{"compound": "Ga2InAlSb4", "space_group": "P3m1, no. 156", "method": "DFT-PBEsol", "atomic volume [Å³ per atom]": 30.3}
{"compound": "Ge2As2Te5", "space_group": "P-3m1, no. 164", "system": "3 GPa", "method": "DFT (LDA)", "atomic volume [Å³ per atom]": 24.5}
{"compound": "LaCo2B2", "space_group": "I4/mmm, no. 139", "system": "biaxially strained by +1.6% in the (001) plane, cell otherwise fixed", "method": "DFT-PBEsol", "near-Fermi-level density of states (DOS, window half-width ≈ 0.2 eV) [states/eV per atom]": 0.445, "energy difference ΔE with respect to the unstrained lattice [meV atom⁻¹]": 8.034, "mean in-plane normal stress in the tension-positive convention [GPa]": 6.090}
{"compound": "FeCo2Ni", "space_group": "P4/mmm, no. 123", "system": "(001) plane strained biaxially by +3.6%", "method": "DFT-PBEsol", "atomic volume [Å³ per atom]": 10.8}
{"compound": "TiNbN2", "space_group": "C2/m", "method": "MACE-MPA-0 (machine-learned potential)", "ΔHf [eV atom⁻¹]": -1.39}
{"compound": "molybdenum monocarbide", "space_group": "P6_3/mmc, no. 194", "system": "in the MoN lattice", "method": "DFT-PBEsol", "near-Fermi-level density of states (DOS, window half-width ≈ 0.4 eV) [states/eV per atom]": 0.341}
{"compound": "Zr3HfO8", "space_group": "P-4m2", "system": "+0.75% biaxial strain in the (001) plane", "method": "DFT-PBEsol", "remark": "without LO-TO splitting", "maximum zone-center phonon frequency (no LO-TO splitting) [cm⁻¹]": 645}
{"compound": "In5AlP6", "space_group": "Pm, no. 6", "system": "(001) plane strained biaxially by +1%", "method": "PET-MAD-S 1.6+D3(BJ) (machine-learned potential)", "atomic volume [Å³ per atom]": 24.8}
{"compound": "copper", "method": "revPBE", "near-Fermi-level density of states (DOS, window half-width ≈ 0.2 eV) [states/eV per atom]": 0.310, "average vF [10⁵ m/s]": 10.81, "Voigt–Reuss–Hill shear modulus [GPa]": 46.39, "VRH Young's modulus [GPa]": 123.9, "C11 [GPa]": 157.7, "C12 [GPa]": 109.7, "expt.": "shear modulus 44 GPa (fcc), Young's modulus 130 GPa (soft), C11 169 GPa, C12 121 GPa (single crystal, 300 K)"}
{"compound": "NaCl-type cesium hydride", "method": "GW (G0W0 from PBE)", "calculated minimum vertical band gap [eV]": 4.185, "expt.": "band gap 4.4 eV (at zero pressure)"}
{"compound": "Pb2TiSnO6", "space_group": "P4/mmm, no. 123", "system": "5 GPa", "method": "DFT-PBEsol", "calculated minimum vertical band gap [eV]": 1.782}
{"compound": "Ni2Cu5", "space_group": "C2/m, no. 12", "method": "PW91", "near-Fermi-level density of states (DOS, window half-width ≈ 0.2 eV) [states/eV per atom]": 0.584}
{"compound": "YGaAl2N4", "space_group": "P3m1, no. 156", "method": "DFT-r2SCAN", "lowest optical phonon frequency at Γ (imaginary shown as negative) [cm⁻¹]": 61.42}
{"compound": "Na2Mg2CS", "space_group": "P4mm, no. 99", "method": "PET-MAD-S 1.6 (machine-learned potential)", "bulk modulus [GPa]": 45}
{"compound": "IrO2", "space_group": "Pa-3", "method": "rVV10", "near-Fermi-level density of states (DOS, window half-width ≈ 0.4 eV) [states/eV per atom]": 0.657}
{"compound": "Sc4Al3N7", "space_group": "Immm, no. 71", "system": "(001) plane strained biaxially by +1.2%", "method": "DFT-PBEsol", "atomic volume [Å³ per atom]": 10.2}